{"formula": "ordered Hf₀.₅Ti₀.₅O₂", "sg": "C2/m, No. 12", "xc": "HISS", "calculated min. direct gap [eV]": 5.370}
{"formula": "LaZrTaO₆", "sg": "P3̄1c, No. 163", "case": "keeping the LaTiTaO₆ lattice", "xc": "HSE06", "calculated min. direct gap [eV]": 5.967}
{"formula": "GaAl2PAs2", "sg": "I-4m2", "case": "+2% uniaxial strain along [001]", "xc": "LDA", "calculated min. direct gap [eV]": 1.380}
{"formula": "MgInAlO4", "sg": "R3m", "case": "+2% uniaxial strain along [0001], other dimensions held", "xc": "r2SCAN50", "calculated min. direct gap [eV]": 7.730}
{"formula": "ordered Sc₀.₄In₀.₂Al₀.₄N", "sg": "C2/m, No. 12", "case": "under biaxial strain of +1% in the (001) plane", "xc": "HISS", "calculated min. direct gap [eV]": 3.815}
{"formula": "ZnV₂O₆", "sg": "Amm2, No. 38", "xc": "HSE06", "calculated min. direct gap [eV]": 3.426, "experiment": "ZnV2O6 (C2/m): smallest direct gap 2.6 eV (powder, diffuse reflectance)"}
{"formula": "KNaCaSn", "sg": "F4̄3m, No. 216", "xc": "TASK", "calculated min. direct gap [eV]": 2.318}
{"formula": "ordered Sn₀.₂₅Si₀.₁₂₅Ge₀.₆₂₅", "sg": "Cm, No. 8", "case": "under biaxial strain of +1% in the (001) plane", "xc": "revM06", "calculated min. direct gap [eV]": 1.553}
{"formula": "YNbO₄", "sg": "Cmcm, No. 63", "xc": "r2SCAN+D3(BJ)", "calculated min. direct gap [eV]": 4.804, "experiment": "YNbO4 (monoclinic fergusonite, C2/c): band gap 4.56 eV (powder, 300 K, diffuse reflectance)"}
{"formula": "BaSnSeTe", "sg": "Pmm2, No. 25", "xc": "HSEsol", "calculated min. direct gap [eV]": 0.998}
{"formula": "pyrite-type MgO₂", "case": "under biaxial strain of -3% in the (001) plane", "xc": "evGW0@PBEsol", "calculated min. direct gap [eV]": 8.154, "experiment": "MgO2 (Pa-3): optical gap 4.41 eV (nanostructure, UV-Vis absorption)"}
{"formula": "PbGe₂Br₆", "sg": "C2/m, No. 12", "xc": "LDA", "calculated min. direct gap [eV]": 2.070}
{"formula": "CaAg₂Se₂", "sg": "P3̄m1, No. 164", "case": "keeping the CaAg₂Te₂ lattice", "xc": "r2SCAN50", "calculated min. direct gap [eV]": 3.646}
{"formula": "BaSr₂In₄O₉", "sg": "R32, No. 155", "xc": "revM06", "calculated min. direct gap [eV]": 4.859}
{"formula": "PbSnSeTe", "sg": "Amm2, No. 38", "case": "(010) in-plane biaxial strain of +2%, no out-of-plane cell relaxation", "xc": "r²SCAN", "calculated min. direct gap [eV]": 0.752}
{"formula": "BP", "sg": "R3̄m, No. 166", "xc": "LDA", "calculated min. direct gap [eV]": 2.365, "experiment": "BP (F-43m): smallest direct gap 4.25 eV (film, photo- and electroreflectance)"}
{"formula": "B4P3Sb", "sg": "Amm2", "case": "+0.75% uniaxial strain along [001]", "xc": "HSEsol", "calculated min. direct gap [eV]": 1.203}
{"formula": "ZnSiN2", "sg": "R-3m", "case": "+0.8% uniaxial strain along [0001]", "xc": "HSE06@PBE", "calculated min. direct gap [eV]": 4.260}
{"formula": "AgIn₂AsS₂", "sg": "I4̄m2, No. 119", "xc": "HSE06", "calculated min. direct gap [eV]": 0.804}
{"formula": "TiO₂", "sg": "Pna2₁, No. 33", "xc": "vdW-DF3-opt2", "calculated min. direct gap [eV]": 3.344, "experiment": "TiO2 (anatase, I41/amd): smallest direct gap 3.98 eV (experiment quoted from earlier work)"}
{"formula": "ordered GaP₀.₇₅As₀.₂₅", "sg": "P3m1, No. 156", "xc": "PBEsol", "calculated min. direct gap [eV]": 0.939}
{"formula": "SrAg₂PbCl₆", "sg": "R3̄, No. 148", "xc": "HSE06", "calculated min. direct gap [eV]": 4.899}
{"formula": "FrBe2BO3F2", "sg": "R32", "xc": "PBEsol", "calculated min. direct gap [eV]": 5.595}
{"formula": "rock-salt NaF", "sg": "Fm-3m", "case": "+1.5% biaxial strain in the (111) plane", "xc": "r2SCAN+D3(BJ)", "calculated min. direct gap [eV]": 7.173, "experiment": "unstrained NaF (Fm-3m): band gap 11.5 eV"}